Simulation summary

Calculations on Si2C3 in R3m, rhombohedral with GFN1-xTB (tight binding) yield a volume of 10.4 Å³/atom.
Calculations on Al4P3N in P-43m with PET-OMAD-S (machine-learned potential) yield a lowest optical phonon at the zone centre (negative if imaginary) of 147.4 cm⁻¹.
Experimentally, Bi2O3 (P-4b2) has a volume of 16.86 Å³/atom (diffraction). With MACE-MPA-0 (machine-learned potential), we obtain for bismuth sesquioxide (Bi2O3) in P-4b2, tetragonal a volume of 18.9 Å³/atom.
Calculations on zirconium(III) nitride (ZrN) in P6_3/mmc, hexagonal (-1.5% biaxial strain in the (0001) plane) with DFT-r2SCAN yield a density of states within about 0.2 eV of the Fermi level of 0.276 states/eV per atom, an energy relative to the unstrained cell of 10.83 meV/atom and a mean in-plane stress, positive in tension of -9.309 GPa.
With DFT-PBE, we obtain for SrSnZr2O6 in P4/mmm, tetragonal a shear modulus (Hill average) of 78.62 GPa, a Young's modulus (Hill average) of 201.7 GPa, an elastic constant C11 of 299.6 GPa, an elastic constant C12 of 83.38 GPa and an elastic constant C13 of 80.99 GPa.
Calculations on Y3GaC in Pm-3m, cubic (on the lattice of Y3PbC) with DFT-PBE yield a calculated band gap of 0.00 eV.
With DFT-PBE, we obtain for La2CCl in R-3m, rhombohedral a calculated band gap of 0.00 eV.
With DFT-PBEsol, we obtain for YAlO3 in Imma a mean electron mass of 0.78 m_e.
As measured, SrO (Fm-3m) has a smallest direct gap of 5.79 eV (NaCl type, single crystal, 2 K, direct gap at X point). With DFT-HSE06, we obtain for NaCl-type strontium monoxide a calculated smallest direct gap of 4.880 eV.
With DFT-PBEsol, we obtain for ordered Hf0.5Zr0.5S2 in Pmmn, orthorhombic an energy of formation of -1.38 eV/atom.
Calculations on RhCuAl2 in P2/m, monoclinic with DFT-PBE yield a bulk modulus of 141 GPa.
With DFT-PBEsol, we obtain for ordered Sn0.5Si0.5O2 in C2/m, monoclinic (-1% biaxial strain in the (100) plane) (remark: doubtful) a hole mass (harmonic mean over directions) of 3.355 m_e.
Calculations on ordered In0.25Ga0.5Al0.25As in P-4m2, tetragonal (-3.6% uniaxial strain along [100], other dimensions held) with DFT-PBEsol yield a mean distance to the nearest neighbour of 2.444 Å, a shortest distance from As to its first shell of neighbours of 2.417 Å and a longest distance from As to its first shell of neighbours of 2.579 Å.
Calculations on CaNi2Pb2O7 in Cmc2_1, orthorhombic with DFT-r2SCAN yield a net moment of 0.00 μB/atom.
With GW (G0W0@PBE), we obtain for ordered Sn0.5Si0.5C in P-4m2, tetragonal (+3% biaxial strain in the (110) plane) a calculated band gap of 1.20 eV.
With PET-OMAD-S (machine-learned potential), we obtain for AgHgPS3 in Cc, monoclinic a bulk modulus of 37 GPa.